Simulation summary

Task: estimate the MACE-MPA-0+D3(BJ) (machine-learned potential) result for ordered LuIn₀.₅Ga₀.₅Se₃ (P6̄m2, #187).
Answer: VRH shear modulus G 12.53 GPa, isotropic Young's modulus in the Voigt–Reuss–Hill (VRH) scheme 35.18 GPa, C11 78.85 GPa, C12 67.64 GPa, C13 47.52 GPa and C33 72.69 GPa

Task: estimate the GGA-PBEsol result for ordered Hf₀.₅Zr₀.₅O₂ (P2₁/m, #11).
Answer: VRH shear modulus G 72.26 GPa, isotropic Young's modulus in the Voigt–Reuss–Hill (VRH) scheme 193.0 GPa, polycrystalline Poisson's ratio ν (Hill average) 0.336, isotropic aggregate V_P 5.901 km s⁻¹ and polycrystalline transverse sound velocity 2.936 km s⁻¹

Task: estimate the GGA-PBE result for PbSiO4 (F-43m).
Answer: VRH shear modulus G 6.20 GPa, isotropic Young's modulus in the Voigt–Reuss–Hill (VRH) scheme 18.14 GPa, C11 88.12 GPa, C12 79.65 GPa, C44 8.00 GPa and polycrystalline Poisson's ratio ν (Hill average) 0.463

Task: estimate the PET-MAD-S 1.6 (machine-learned potential) result for InTe (Fm3̄m, #225).
Answer: VRH shear modulus G 14.83 GPa, isotropic Young's modulus in the Voigt–Reuss–Hill (VRH) scheme 39.64 GPa, C11 72.26 GPa, C12 24.43 GPa and C44 10.66 GPa

Q: What does PET-OMat-S (machine-learned potential) give for Sr2MnFeO6 (P4/mmm)?
A: The VRH shear modulus G is 85.76 GPa, the isotropic Young's modulus in the Voigt–Reuss–Hill (VRH) scheme is 209.0 GPa, the C11 is 234.3 GPa, the C12 is 68.75 GPa, the C13 is 71.14 GPa and the C33 is 222.8 GPa.

Q: What does MACE-MPA-0 (machine-learned potential) give for HfV₂CN₂ (P3m1, #156)?
A: The VRH shear modulus G is 132.9 GPa, the isotropic Young's modulus in the Voigt–Reuss–Hill (VRH) scheme is 341.8 GPa, the C11 is 433.2 GPa, the C12 is 175.7 GPa, the C13 is 191.1 GPa and the C33 is 409.5 GPa.

Q: What does SevenNet-l3i5 (machine-learned potential) give for Al₃LuO₆ (R3, #146)?
A: The VRH shear modulus G is 101.2 GPa, the isotropic Young's modulus in the Voigt–Reuss–Hill (VRH) scheme is 258.1 GPa, the C11 is 362.2 GPa, the C12 is 157.6 GPa, the C13 is 98.98 GPa and the C33 is 303.7 GPa.

Task: estimate the GGA-PBE result for zincblende GaN (F4̄3m, #216) (at a pressure of 4 GPa).
Answer: VRH shear modulus G 103.5 GPa, isotropic Young's modulus in the Voigt–Reuss–Hill (VRH) scheme 262.4 GPa, C11 268.1 GPa, C12 148.5 GPa and C44 149.4 GPa
Experimentally, GaN (F-43m) has a Young's modulus of 293 GPa (film, Berkovich nanoindentation), a C12 of 149 GPa (film, 515 nm, 295 K, surface Brillouin scattering) and a C44 of 157.7 GPa (film, 515 nm, 295 K, surface Brillouin scattering). Experimentally, GaN (F-43m) at ambient pressure has a C11 of 285 GPa (4.7 K, picosecond acoustics). Experimentally, GaN (P63mc) at ambient pressure has a shear modulus of 118 GPa.

Task: estimate the PET-OMat-S+D3(BJ) (machine-learned potential) result for PtSn₂S₆ (P3̄m1, #164).
Answer: VRH shear modulus G 26.50 GPa, isotropic Young's modulus in the Voigt–Reuss–Hill (VRH) scheme 65.69 GPa, C11 152.3 GPa, C12 44.00 GPa, C13 19.96 GPa and C33 29.23 GPa

Q: What does PET-OMAD-S (machine-learned potential) give for ZnCuHf₂Si₄ (P4̄m2, #115)?
A: The VRH shear modulus G is 83.29 GPa, the isotropic Young's modulus in the Voigt–Reuss–Hill (VRH) scheme is 205.5 GPa, the C11 is 226.1 GPa, the C12 is 101.8 GPa, the C13 is 83.78 GPa and the C33 is 178.4 GPa.

Q: What does GGA-PBEsol give for Ga4Al2P3N3 (Pm) (remark: doubtful)?
A: The VRH shear modulus G is 47.33 GPa, the isotropic Young's modulus in the Voigt–Reuss–Hill (VRH) scheme is 124.8 GPa, the polycrystalline Poisson's ratio ν (Hill average) is 0.318, the Vickers hardness (empirical model) is 7.148 GPa, the isotropic aggregate V_P is 6.455 km s⁻¹ and the polycrystalline transverse sound velocity is 3.334 km s⁻¹.

Task: estimate the PET-OMAD-S (machine-learned potential) result for MoWCSi (Pmm2, #25).
Answer: VRH shear modulus G 83.32 GPa, isotropic Young's modulus in the Voigt–Reuss–Hill (VRH) scheme 224.8 GPa, polycrystalline Poisson's ratio ν (Hill average) 0.349, isotropic aggregate V_P 5.865 km s⁻¹, polycrystalline transverse sound velocity 2.823 km s⁻¹ and Debye temperature (elastic) 404.9 K

Task: estimate the GFN1-xTB (tight binding) result for Al₅InP₃As₃ (Cm, #8).
Answer: VRH shear modulus G 26.40 GPa, isotropic Young's modulus in the Voigt–Reuss–Hill (VRH) scheme 69.73 GPa, polycrystalline Poisson's ratio ν (Hill average) 0.321, Vickers hardness (empirical model) 3.987 GPa, isotropic aggregate V_P 5.325 km s⁻¹ and polycrystalline transverse sound velocity 2.737 km s⁻¹

Q: What does MACE-MPA-0 (machine-learned potential) give for ordered Hf₀.₅Zr₀.₅Ge₀.₅Si₀.₅S₄ (I4̄, #82)?
A: The VRH shear modulus G is 32.46 GPa, the isotropic Young's modulus in the Voigt–Reuss–Hill (VRH) scheme is 87.08 GPa, the C11 is 147.2 GPa, the C12 is 59.28 GPa, the C13 is 65.42 GPa and the C33 is 149.9 GPa.

Q: What does GGA-PBEsol give for ordered In₀.₇₅Al₀.₂₅Sb₀.₅As₀.₅ (C2, #5)?
A: The VRH shear modulus G is 25.19 GPa, the isotropic Young's modulus in the Voigt–Reuss–Hill (VRH) scheme is 64.93 GPa, the polycrystalline Poisson's ratio ν (Hill average) is 0.289, the Vickers hardness (empirical model) is 3.803 GPa, the isotropic aggregate V_P is 3.990 km s⁻¹ and the polycrystalline transverse sound velocity is 2.174 km s⁻¹.

Q: What does PET-OMAD-S (machine-learned potential) give for ordered Ga₀.₅Al₀.₅P₀.₅Sb₀.₅ (Pmm2, #25)?
A: The VRH shear modulus G is 33.85 GPa, the isotropic Young's modulus in the Voigt–Reuss–Hill (VRH) scheme is 86.16 GPa, the polycrystalline Poisson's ratio ν (Hill average) is 0.273, the Vickers hardness (empirical model) is 5.111 GPa, the isotropic aggregate V_P is 5.036 km s⁻¹ and the polycrystalline transverse sound velocity is 2.814 km s⁻¹.

Task: estimate the PET-OMat-S (machine-learned potential) result for Pd4ZnPb (P-6m2).
Answer: VRH shear modulus G 21.26 GPa, isotropic Young's modulus in the Voigt–Reuss–Hill (VRH) scheme 60.36 GPa, C11 175.5 GPa, C12 141.0 GPa, C13 74.40 GPa and C33 203.2 GPa

Task: estimate the GGA-PBEsol result for VBiO₄ (Cmmm, #65).
Answer: VRH shear modulus G 54.16 GPa and isotropic Young's modulus in the Voigt–Reuss–Hill (VRH) scheme 146.3 GPa

Task: estimate the PET-OMAD-S (machine-learned potential) result for Na4AgAlSn2 (C2/m).
Answer: VRH shear modulus G 13.92 GPa and isotropic Young's modulus in the Voigt–Reuss–Hill (VRH) scheme 34.36 GPa

Task: estimate the PET-OMat-S (machine-learned potential) result for Ru₆W (I4/mmm, #139).
Answer: VRH shear modulus G 142.8 GPa, isotropic Young's modulus in the Voigt–Reuss–Hill (VRH) scheme 367.3 GPa, polycrystalline Poisson's ratio ν (Hill average) 0.286, isotropic aggregate V_P 6.000 km s⁻¹, polycrystalline transverse sound velocity 3.285 km s⁻¹ and Debye temperature (elastic) 450.7 K

Task: estimate the MACE-MPA-0+D3(BJ) (machine-learned potential) result for Al2Ge4O11 (P-1).
Answer: VRH shear modulus G 29.37 GPa, isotropic Young's modulus in the Voigt–Reuss–Hill (VRH) scheme 72.89 GPa and polycrystalline Poisson's ratio ν (Hill average) 0.241

Q: What does PET-OMat-S (machine-learned potential) give for Au₆Tl₄S₅ (P31m, #157)?
A: The VRH shear modulus G is 1.86 GPa, the isotropic Young's modulus in the Voigt–Reuss–Hill (VRH) scheme is 5.21 GPa, the C11 is 15.17 GPa, the C12 is 9.17 GPa, the C13 is 5.86 GPa and the C33 is 9.38 GPa.

Q: What does GFN1-xTB (tight binding) give for zinc-blende SiGe (F-43m)?
A: The VRH shear modulus G is 39.20 GPa, the isotropic Young's modulus in the Voigt–Reuss–Hill (VRH) scheme is 100.4 GPa, the C11 is 114.5 GPa, the C12 is 57.29 GPa and the C44 is 48.39 GPa.

Task: estimate the rVV10 result for hexagonal WS₂.
Answer: VRH shear modulus G 39.31 GPa, isotropic Young's modulus in the Voigt–Reuss–Hill (VRH) scheme 97.05 GPa, C11 226.4 GPa, C12 53.07 GPa and C13 13.32 GPa
Measurements on WS2 (P63/mmc) find a Young's modulus of 302.4 GPa (monolayer).